Simulation summary

We ran r2SCAN on the (101) surface of TaCo2Al5 (I4/mmm) (no spin) and found that its WF is 4.56 eV.
When Rb3SbSe4 (Pnma) is calculated with DD-r2SCANH with spin-orbit coupling, the energy by which the lowest direct gap exceeds the band gap with the DD-r2SCANH functional is 0.00 eV.
When scheelite-type hafnium germanate is calculated with r2SCAN+rVV10, the energy separation to the next conduction band at the CBM is 0.79 eV, the minimum splitting between the top two valence bands near the VBM is 0.00 eV, the effective hole mass mh* along the direction of smallest mass is 2.30 mₑ, the mh* along the heaviest direction is 30.52 mₑ, the absolute VBM offset between spin channels is 0.00 eV and the energy separation between the highest and second-highest valence bands at the VBM k-point is 0.00 eV.
When Ga2Cu2Se3S (C2) is calculated with perturbation theory (r2SCAN), the ε∞ (AMSET input) is 8.8.
When ZnCu2GeSe2S2 (Pmn2_1) is calculated with an independent-particle absorption spectrum (r2SCAN, shifted to HSE06's gap), the calculated offset of the absorption edge above Eg is 0.15 eV, the birefringence at 589 nm is 0.188 and the real part of the complex refractive index at 589 nm is 3.09.
When the (11-20) face of Ba3As2P (P-62m) is calculated with r2SCAN, the surface energy σ is 0.57 J/m2.
When Al3AgAs2Te2 (P-4m2) (temperature: 300, mass of: As, mass: 168.0) is calculated with Boltzmann equation in r2SCAN+rVV10, with As's mass set to 168, the wave-like tunneling fraction of the lattice thermal conductivity at room temperature from the Boltzmann transport equation in r2SCAN with the mass of one element altered is 2.46 %, the 4-phonon to total scattering rate ratio τ_4ph⁻¹/τ_tot⁻¹ for heat-carrying modes with one element's mass rescaled (phonon BTE, r2SCAN, 300 K) is 21.8 %, the mean free path Λ50 at which the normalized cumulative κ_lat reaches 0.5 (r²SCAN BTE, one element's mass modified, T = 300 K) is 20.5 nm, the a-axis lattice thermal conductivity κ_lat at room temperature with mass substitution on one element (r2SCAN, phonon BTE) is 3.97 W/m-K, the b-direction κph at room temperature from the Peierls–Boltzmann equation at the r²SCAN level, with one element assigned a different atomic mass is 3.97 W/m-K and the c-axis lattice thermal conductivity at room temperature from the Boltzmann transport equation in r2SCAN with the atomic mass of one element altered is 1.18 W/m-K.
When Fe3P6O20 (C222_1) is calculated with r2SCAN+U (remark: the magnetic order is undecided), the magnetization M is 0.21 Bohr magnetons per atom.
When Pt2CuBe (P4/mmm) is calculated with r2SCAN, the calculated density is 15.50 g/cm^3, the signed distance to the hull of all other phases (positive above) is 0 meV per atom, the cohesive energy Ec is 5.26 eV per atom and the DOS at EF is 0.32 per eV per atom.
We ran r2SCAN on In3Y9O2 (P-3m1) (remark: the magnetic order is undecided) and found that its magnetization M is 0.23 Bohr magnetons per atom.
We ran r2SCAN on TiZrN (Cmmm) and found that its average volume per atom is 14.2 A^3/atom.
When MgPtF6 (R-3) is calculated with r2SCAN, the bulk modulus is 37 GPa.
When the (111) face of Ag2Pd6S (Fm-3m) is calculated with r2SCAN, the WF is 5.15 eV.
In the lab, Mg2SiO4 (Fd-3m) shows a density of 3.56 g/cm³ (spinel, 298 K). In the lab, Mg2SiO4 (Pnma) shows an optical gap of 8.4 eV (optical absorption and reflectivity). When ringwoodite (magnesium orthosilicate) is calculated with HSE06, the calculated minimum direct band gap is 7.00 eV, the calculated density is 3.57 g/cm^3 and the signed distance to the hull of all other phases (positive above) is 67 meV per atom.
When InSbS4 (P2/m) is calculated with Boltzmann equation in r2SCAN+rVV10, the fractional contribution of intermode tunnelling to κph at room temperature from the phonon Boltzmann equation in r2SCAN is 2.00 %, the highest-to-lowest directional ratio of lattice thermal conductivity κl at room temperature obtained by solving the BTE with r2SCAN force constants is 6.28, the κ_lat along the lowest-conductivity axis (T = 300 K, BTE, r²SCAN) is 1.86 W/m-K, the mean phonon Γ/ω at room temperature (r2SCAN BTE) is 2.20 % and the average κL at room temperature (BTE, r2SCAN) is 7.91 W/m-K.
We ran r2SCAN on the (111) face of Fe5B2 (Cmmm) and found that its surface energy σ is 2.54 J/m2.